First-principles data

Formula	Symmetry	Case	Theory	Remark	Result	measured
GaAl3As2PSb	Pm	-	TASK	-	calculated band gap 1.07 eV	-
Be2C3	Pnnm	-	vdW-DF3-opt1	-	energy of formation 0.27 eV per atom	-
Ni₆SbSn	P6̄m2	-	SevenNet-l3i5 (machine-learned potential)	-	bulk modulus 166 GPa	-
CuGa₃In₂O₆	C2/m	-	HSE06	-	volume 12.2 Å³ per atom	-
AlPb₃	Pm3̄m	-	r²SCAN+rVV10	doubtful	density of states within about 0.4 eV of the Fermi level 0.549 states/eV per atom	-
IrNaS₂	R3m	-	BLYP	-	volume 19.4 Å³ per atom	-
CsNO₂	C2	-	GAM	doubtful	mean electron mass 4.57 electron masses	-
Pd₂SbSiSr	I4mm	-	r2SCAN	-	density of states within about 0.2 eV of the Fermi level 0.465 states/eV per atom	-
Cs2OsO2F4	C2/m	-	HSE06	-	energy of formation -2.09 eV per atom	-
BeCdSSe	Pmn2₁	(001)-plane biaxial strain: +2.4%	r2SCAN	-	volume 21.5 Å³ per atom	-
wurtzite BeS	P63mc	-1.5% biaxial strain in the (11-20) plane	PBEsol on HSE06 bands with spin–orbit coupling	doubtful	electron mobility at 300 K (mean over directions) 638.4 cm²/(V s); electron mobility at 300 K (in the strained plane, on average) 703.4 cm²/(V s); electron mobility at 300 K (normal to the strained plane) 508.2 cm²/(V s)	-
NTi₂	Pmmn	at the lattice parameters of Mo₂N	r2SCAN	-	mean distance to the nearest neighbour 2.038 Å; mean distance from the Ti site to its first shell of neighbours 2.058 Å	-
N₄Sc₄Ti	I4/m	-	LDA	doubtful: it includes the strain energy of another functional's geometry	energy of formation -2.04 eV per atom	-
IrMo₂Ti	F4̄3m	-	MACE-MPA-0 (machine-learned potential)	-	lowest optical phonon at the zone centre (negative if imaginary) 117.7 cm⁻¹	-
rutile O₂Sn	P4₂/mnm	[001] axis strained uniaxially by +3.6%	GW (G0W0 from r²SCAN)	-	calculated smallest direct gap 2.614 eV	unstrained O2Sn (rutile, P42/mnm): band gap 3.5 eV
B2 InPd	-	under uniaxial strain of +1.6% in the [110] direction, other dimensions fixed	PBEsol	-	density of states within about 0.2 eV of the Fermi level 0.358 states/eV per atom; mean Fermi velocity 9.778 10⁵ m/s; energy relative to the unstrained cell 2.397 meV/atom; uniaxial stress, positive in tension 2.889 GPa	-
InGaAlN3	Pmm2	-	r2SCAN	-	volume 12.3 Å³ per atom	-
AgF₆Sb	R3̄	under 6 GPa	HISS	-	volume 13.5 Å³ per atom	AgF6Sb (Ia-3) at ambient pressure: volume 14.93 Å³/atom (diffraction)
tetragonal MoO₄Sr	-	-	r2SCAN	-	lattice constant a 5.411 Å; lattice constant c 11.98 Å; density 4.686 g/cm³; mean distance to the nearest neighbour 1.909 Å	a = 5.38, c = 11.98 Å (H0_4 type), density 4.662 g/cm³ (scheelite)
I₄K₂Sr	C2/m	-	MS1	doubtful	hole mass (harmonic mean over directions) 2.165 m_e	-
ZrTi2Ru3	P4/mmm	-	r2SCAN	-	lattice constant a 3.130 Å; lattice constant c 9.418 Å; density 8.822 g/cm³; mean distance to the nearest neighbour 2.694 Å	-
AgAu₂Ni	Cm	-	PBEsol	-	transverse speed of sound in a polycrystal 1.557 km/s; elastic Debye temperature 211.1 K	-
HgPbS2	P-4m2	-	N12	-	energy of formation -0.14 eV per atom	-
Pb₂S₃TeZn₂	Pm	-	MACE-MPA-0 (machine-learned potential)	-	volume 27.3 Å³ per atom	-
Au2CrO2	P-3m1	-	LDA	doubtful: the k-mesh, or the interpolation on it, may be too coarse	net moment 0.54 μB per atom	-
ordered MgS₀.₂Se₀.₈	Immm	under 8 GPa	PET-OMAD-S (machine-learned potential)	-	mean lattice thermal conductivity at 300 K 12.15 W/(m K); mean lattice thermal conductivity at 300 K with a single isotope of each element 12.62 W/(m K)	-
CaLa₂O₆Si	R3̄	-	PBEsol	-	volume 12.2 Å³ per atom	-
ordered Zr₁.₅Ti₁.₅Te₂	Amm2	under uniaxial strain of +2% in the [100] direction, other dimensions fixed	HSE06+D3(BJ)	doubtful	density of states within about 0.2 eV of the Fermi level 0.296 states/eV per atom	-
Ca₂FeO₃	P3̄m1	-	SevenNet-0 (machine-learned potential)	-	volume 12.7 Å³ per atom	-
AgCaGaLa	F4̄3m	-	r2SCAN	-	energy of formation -0.47 eV per atom	-
Au₄CuGa₂Y	P4/mmm	-	r2SCAN	-	density 12.61 g/cm³; mean distance to the nearest neighbour 2.791 Å; lattice constant a 4.535 Å; lattice constant c 6.912 Å; mean distance from the Au site to its 13 nearest neighbours 2.977 Å	-
Mo3Al	Immm	-	optB88-vdW	-	volume 15.7 Å³ per atom	-